DFT-HSE06 gives Na(CH4ON2)Cl·H2O (space group C2, No. 5) an ε_∞ of 2.27, a refractive index of 1.51, a Δn of 0.081, a reflectivity below the band gap of 0.041 and an electronic polarizability of 9.87 Å³ per formula unit.

DFT-HSE06 predicts that CaCr2(PO4)2 (space group P-1, No. 2) has an ε_∞ of 2.94, a refractive index of 1.71, a Δn of 0.026, a reflectivity below the band gap of 0.069 and an electronic polarizability of 15.0 Å³ per formula unit.

DFT-r2SCAN predicts that LaAsO3 (space group P21/c, No. 14) has an ε_∞ of 4.21, an ionic permittivity of 10.2, a refractive index of 2.05, a Δn of 0.086, a reflectivity below the band gap of 0.119 and an electronic polarizability of 9.36 Å³ per formula unit.

DFT-HSE06 gives Ca2NiTeO6 (space group P21/c) an ε_∞ of 3.76, a refractive index of 1.94, a Δn of 0.011, a reflectivity below the band gap of 0.102 and an electronic polarizability of 13.3 Å³ per formula unit.

DFT-HSE06 gives Sr8PtSi2O14 (space group C2) an ε_∞ of 3.36, a refractive index of 1.83, a Δn of 0.038, a reflectivity below the band gap of 0.086 and an electronic polarizability of 38.3 Å³ per formula unit.

DFT-HSE06 gives the lanthanum silver sulfide LaAg5S4 (space group C2/m, No. 12) an ε_∞ of 7.08, a refractive index of 2.66, a Δn of 0.123, a reflectivity below the band gap of 0.206 and an electronic polarizability of 35.5 Å³ per formula unit.

r2SCAN+U and HSE06 gives NiGe(BO3)2 (space group R-3) an ε_∞ of 3.46, an ionic permittivity of 4.65, a refractive index of 1.86, a Δn of 0.101, a reflectivity below the band gap of 0.090 and an electronic polarizability of 9.23 Å³ per formula unit.

r2SCAN and r2SCAN+rVV10 predicts that Ca5Sb3F (space group I4/mcm) has an ε_∞ of 9.35, an ionic permittivity of 11.7, a refractive index of 3.06, a Δn of 0.279, a reflectivity below the band gap of 0.257 and an electronic polarizability of 43.3 Å³ per formula unit.

DFT-HSE06 gives CrO(PO4) (space group Pnma, No. 62) an ε_∞ of 3.54, a refractive index of 1.88, a Δn of 0.172, a reflectivity below the band gap of 0.093 and an electronic polarizability of 9.18 Å³ per formula unit.

DFT-r2SCAN gives PbTi2O5 (space group Pmmn) an ε_∞ of 4.84, an ionic permittivity of 25.7, a refractive index of 2.20, a Δn of 0.038, a reflectivity below the band gap of 0.141 and an electronic polarizability of 14.7 Å³ per formula unit.

DFT-r2SCAN gives the cesium magnesium hydride CsMgH3 (space group R-3m, No. 166) an ε_∞ of 3.37, an ionic permittivity of 4.51, a refractive index of 1.84, a Δn of 0.002, a reflectivity below the band gap of 0.087 and an electronic polarizability of 8.77 Å³ per formula unit.

DFT-HSE06 gives NaFe(SO4)F·2H2O (space group P21/m) an ε_∞ of 2.32, a refractive index of 1.52, a Δn of 0.039, a reflectivity below the band gap of 0.043 and an electronic polarizability of 10.2 Å³ per formula unit.

DFT-r2SCAN gives the titanium tin oxide TiSn9O20 (space group C2/m, No. 12) an ε_∞ of 4.32, an ionic permittivity of 10.4, a refractive index of 2.08, a Δn of 0.120, a reflectivity below the band gap of 0.123 and an electronic polarizability of 44.9 Å³ per formula unit.

r2SCAN and r2SCAN+rVV10 gives BiTeI (space group P3m1, No. 156) an ε_∞ of 10.5, an ionic permittivity of 15.2, a refractive index of 3.24, a Δn of 0.764, a reflectivity below the band gap of 0.279 and an electronic polarizability of 20.9 Å³ per formula unit. Experimentally, it has an electronic permittivity of 19 (in the basal plane).

r2SCAN and r2SCAN+rVV10 predicts that BaB2Se4 (space group Cc, No. 9) has an ε_∞ of 5.40, an ionic permittivity of 4.49, a refractive index of 2.32, a Δn of 0.163, a reflectivity below the band gap of 0.158 and an electronic polarizability of 23.9 Å³ per formula unit.

DFT-HSE06 predicts that double perovskite Ba2MnMoO6 has an ε_∞ of 4.71, a refractive index of 2.17, a Δn of 0.000, a reflectivity below the band gap of 0.136 and an electronic polarizability of 18.2 Å³ per formula unit.

r2SCAN+U and HSE06 gives Sr2YWO6 (space group C2/m) an ε_∞ of 4.24, an ionic permittivity of 22.0, a refractive index of 2.06, a Δn of 0.059, a reflectivity below the band gap of 0.120 and an electronic polarizability of 17.4 Å³ per formula unit.

r2SCAN+rVV10 and HSE06 gives the cesium silver neptunium sulfide CsAgNpS3 (space group Cmcm, No. 63) an ε_∞ of 5.40, an ionic permittivity of 5.07, a refractive index of 2.32, a Δn of 0.487, a reflectivity below the band gap of 0.159 and an electronic polarizability of 23.0 Å³ per formula unit.

DFT-r2SCAN gives double perovskite Ba2InSbO6 an ε_∞ of 4.26, an ionic permittivity of 13.9, a refractive index of 2.07, a Δn of 0.000, a reflectivity below the band gap of 0.121 and an electronic polarizability of 17.7 Å³ per formula unit.

DFT-HSE06 gives AgAl(SO4)2 (space group C2/m) an ε_∞ of 2.60, a refractive index of 1.61, a Δn of 0.023, a reflectivity below the band gap of 0.055 and an electronic polarizability of 12.0 Å³ per formula unit.

DFT-r2SCAN predicts that TlClO3 (space group R3m, No. 160) has an ε_∞ of 3.23, an ionic permittivity of 12.4, a refractive index of 1.80, a Δn of 0.132, a reflectivity below the band gap of 0.081 and an electronic polarizability of 8.70 Å³ per formula unit.

r2SCAN and r2SCAN+rVV10 gives the magnesium cadmium selenide Mg2CdSe3 (space group Cc, No. 9) an ε_∞ of 4.83, an ionic permittivity of 2.67, a refractive index of 2.20, a Δn of 0.004, a reflectivity below the band gap of 0.140 and an electronic polarizability of 21.5 Å³ per formula unit.

DFT-HSE06 gives BaY6Si3B6O24F2 (space group P3m1) an ε_∞ of 3.09, a refractive index of 1.76, a Δn of 0.034, a reflectivity below the band gap of 0.075 and an electronic polarizability of 45.0 Å³ per formula unit.

DFT-r2SCAN predicts that LiAlSi4O10 (space group P2/c) has an ε_∞ of 2.27, an ionic permittivity of 2.06, a refractive index of 1.51, a Δn of 0.011, a reflectivity below the band gap of 0.041 and an electronic polarizability of 15.2 Å³ per formula unit. In experiments on LiAlSi4O10 (P2/c), the refractive index is 1.51 (petalite, at 589 nm, mean index). In experiments on LiAlSi4O10 (petalite), the size of the birefringence is 0.012 (at 589 nm).

DFT-HSE06 gives the lead zirconium titanium oxide Pb2ZrTiO6 (space group P4mm, No. 99) an ε_∞ of 5.50, a refractive index of 2.35, a Δn of 0.046, a reflectivity below the band gap of 0.162 and an electronic polarizability of 19.6 Å³ per formula unit. Experiment gives PbZr0.5Ti0.5O3 (alloy, P4mm) a refractive index of 2.54 (film, ellipsometry at 633 nm). Experiment gives PbZr0.5Ti0.5O3 (perovskite, P4mm) an electronic permittivity of 5.64 (film, spectroscopic ellipsometry).

DFT-r2SCAN gives AgBO2 (space group Cc, No. 9) an ε_∞ of 3.30, an ionic permittivity of 2.49, a refractive index of 1.82, a Δn of 0.138, a reflectivity below the band gap of 0.084 and an electronic polarizability of 5.91 Å³ per formula unit.

r2SCAN+U and HSE06 gives the iron tantalum niobium oxide FeTaNbO6 (space group P42nm, No. 102) (remark: has imaginary modes) an ε_∞ of 5.25, a refractive index of 2.29, a Δn of 0.118, a reflectivity below the band gap of 0.154, an electronic polarizability of 14.6 Å³ per formula unit and a frequency of the highest polar LO mode of 858 cm⁻¹.

PBEsol+U gives SrMnSbF (space group P4/nmm, No. 129) an ε_∞ of 7.77, an ionic permittivity of 7.69, a refractive index of 2.79, a Δn of 0.618, a reflectivity below the band gap of 0.223 and an electronic polarizability of 14.6 Å³ per formula unit.

DFT-HSE06 gives SnTe3O8 (space group Ia-3, No. 206) an ε_∞ of 4.04, a refractive index of 2.01, a Δn of 0.000, a reflectivity below the band gap of 0.112 and an electronic polarizability of 21.4 Å³ per formula unit.

r2SCAN and r2SCAN+rVV10 predicts that Ba4In2Te2Se5 (space group P4/mbm, No. 127) has an ε_∞ of 6.29, an ionic permittivity of 7.22, a refractive index of 2.51, a Δn of 0.150, a reflectivity below the band gap of 0.185 and an electronic polarizability of 63.9 Å³ per formula unit.

DFT-HSE06 predicts that the barium calcium silver phosphide BaCaAg2P2 (space group P-3m1, No. 164) has an ε_∞ of 10.4, a refractive index of 3.22, a Δn of 0.398, a reflectivity below the band gap of 0.277 and an electronic polarizability of 25.3 Å³ per formula unit.

DFT-r2SCAN predicts that GaAl2(PO4)3 (space group C2) has an ε_∞ of 2.41, an ionic permittivity of 2.41, a refractive index of 1.55, a Δn of 0.015, a reflectivity below the band gap of 0.047 and an electronic polarizability of 17.7 Å³ per formula unit.